Li2SrMn2N2 (I41/amd): calculated and measured properties

Band gap. Calculations give 0.00 eV with r²SCAN. Measurements give 0 eV (tetragonal, Li4SrN2-type, metallic, no gap).